Computed values

With GFN1-xTB (tight binding), we obtain for ordered Al₀.₃₇₅In₀.₃₇₅Ga₀.₂₅P₀.₇₅As₀.₂₅ (space group P1, no. 1) a volume per atom of 23.3 Å3/atom.

Calculations on the (101̄1) lonsdaleite Ge surface (7.7 Å film, hydrogen-capped) with HSE06 yield an IP of 4.89 eV.

Calculations on a nanosheet of Hf₂ReS₃Se₃ with PBE (remark: doubtful) yield a DOS near E_F (about ±0.4 eV) of 0.558 states/eV per atom.

Calculations on the (100) surface of LaCoSi (space group P4/nmm) (4.0 Å film) with LDA (remark: doubtful: it includes the strain energy of another functional's geometry) yield a surface energy per unit area of 1.51 J/m².

In experiments on Ta2O5 (phase not stated), the band gap is 4.0 eV (n-type). With BLYP, we obtain for Hf substituting for Ta in Ta2O5 (space group Pbam) (1 in 8) a theoretical largest gap near E_F of 3.055 eV and a theoretical gap between the highest occupied and lowest unoccupied levels of 0.000 eV.

Calculations on the (010) CoFe surface (space group P2₁/m, no. 11) (8.0 Å film) with PBE yield a WF of 4.84 eV.

In experiments on undoped B4C (rhombohedral, R-3m), the band gap is 2.1 eV (298 K, listed as direct). Calculations on Ga substituting for C (2-fold site) in rhombohedral B4C (space group R-3m) (1 in 12) with HSE06 (remark: doubtful) yield a theoretical largest gap near E_F of 0.812 eV, a net spin magnetization integrated over the cell of 0.000 μ_B and a highest spin moment of any atom of 0.000 μ_B.

Calculations on MgZn₂O₃ (space group Cm, no. 8) with SevenNet-l3i5 (machine-learned potential) yield a formation energy from the elements of -1.84 eV atom⁻¹.

With PBEsol, we obtain for N_O (site 1 of 3) in GeTi₃O₈ (space group C222, no. 21) (4.17% N) a cell parameter a of 5.308 Å, a b lattice parameter of 9.580 Å, a lattice constant c of 5.302 Å, a ⟨d_NN⟩ (dopant site, 3-fold coordination) of 1.972 Å and a change in cell volume per atom of 0.380 %.

Experiment gives KCl (Fm-3m) an electron affinity of 0.6 eV (published photoelectric threshold minus luminescence-excitation gap). Calculations on the (001) B1 KCl surface (12.4 Å film) with PBE+D3(BJ) yield an E_vac − E_CBM of 1.17 eV.

With PET-OMat-S (machine-learned potential), we obtain for ordered In₀.₃Ga₀.₅Al₀.₂As (space group Pm, no. 6) a formation energy from the elements of -0.31 eV atom⁻¹.

With GLLB-SC, we obtain for Sc₂AlN₃ (space group I4/mmm, no. 139) a theoretical smallest direct gap of 1.853 eV.

With PBE, we obtain for In₂ScAlO₆ (space group Cm, no. 8) (remark: doubtful: the cell and its end members may not have kept one structure) a ΔH_mix relative to InScO₃ (C2/m) and InAlO₃ (C2/m) of 32.16 meV/atom.

With r²SCAN, we obtain for a nanosheet of VCrCl₆ an E_vac − E_CBM of 5.97 eV.

Calculations on a nanosheet of CdI2-type MgBr₂ (1 layer) with PBE+D3 yield an E_vac − E_CBM of 2.08 eV.

Calculations on the (010) surface of Sc2GeHfO7 (space group Cm) (8.8 Å film) with HSEsol yield an E_vac − E_CBM of 2.32 eV.

Calculations on v_P⁰ (site 2 of 6) in ordered Ga₀.₅Al₀.₅P (space group Cm, no. 8) (36-atom cell, from the pure elements) with r²SCAN yield an E_form of 4.03 eV.

With r2SCAN+D3(BJ), we obtain for a neutral Zr-on-Pt antisite in ZrPtSe3Te (space group P3m1) (24-atom cell) a mean radial displacement of the defect's first coordination shell (positive outward) of 0.167 Å and a largest displacement of a host atom of 0.214 Å.

With PBEsol, we obtain for ordered Sn₀.₇₅Si₀.₂₅O₂ (space group P2/m, no. 10) a formation energy from the elements of -1.92 eV atom⁻¹.

With r²SCAN, we obtain for Ca₃Ag₃AsP₂ (space group P6̄2m, no. 189) a D_calc of 5.254 g cm⁻³, a ⟨d_NN⟩ of 2.776 Å, a cell parameter a of 7.086 Å, a lattice constant c of 4.221 Å, an average distance between P and its 9 nearest neighbours of 2.889 Å and an average distance between As and its 9 nearest neighbours of 2.844 Å.

With PBE, we obtain for ScNbAl₂Sb₂ (space group Pm, no. 6) a theoretical VBM–CBM gap of 0.00 eV.

Calculations on TiTa₂Nb₃N₆ (space group P3m1, no. 156) with LDA yield a DOS near E_F (about ±0.4 eV) of 0.310 states/eV per atom.

Calculations on Hf_La in rhombohedral LaAlO₃ (1 in 8) with PBE (remark: doubtful: it includes the strain energy of another functional's geometry) yield a substitution energy of 4.24 eV.

As measured, bulk InAgTe2 (I-42d) has a smallest direct gap of 1.12 eV (300 K, absorption). With r2SCAN+D3(BJ), we obtain for the (100) InAgTe₂ surface (space group P4̄2₁m, no. 113) (7.3 Å film) a theoretical smallest direct gap of 1.271 eV.

With PBE, we obtain for the (010) surface of SnSiO4 (space group Cmmm) (12.9 Å film) (remark: doubtful: it includes the strain energy of another functional's geometry) a surface energy per unit area of 1.02 J/m².

As measured, MgF2 (P42/mnm) has a volume of 10.87 Å³/atom (diffraction). Calculations on PdF2-type MgF₂ with r²SCAN yield a volume per atom of 9.9 Å3/atom.

With PBEsol, we obtain for TiSiCO₆ (space group P2, no. 3) a volume per atom of 13.4 Å3/atom.

With PET-OMat-S (machine-learned potential), we obtain for HfZr₂N₃ (space group I4/mmm, no. 139) (remark: without LO-TO splitting) an ω_max(Γ) of 487 cm-1.

With PBE, we obtain for the (001) TaNb₂C₃ surface (space group Immm, no. 71) (9.5 Å film) a surface energy per unit area of 2.95 J/m².

Calculations on In_Al in AgAlTe₂ (space group I4̄2d, no. 122) (1 in 10) with r²SCAN yield a cell parameter a of 6.388 Å, a lattice constant c of 12.17 Å, a ⟨d_NN⟩ (dopant site, 4-fold coordination) of 2.803 Å and a change in cell volume per atom of 1.031 %.

With PBE, we obtain for CoNiGeSi (space group Pmn2₁, no. 31) a volume per atom of 12.7 Å3/atom.

Calculations on the (101) KInTe₂ surface (space group I4/mcm, no. 140) (11.3 Å film) with SCAN yield a theoretical VBM–CBM gap of 1.52 eV.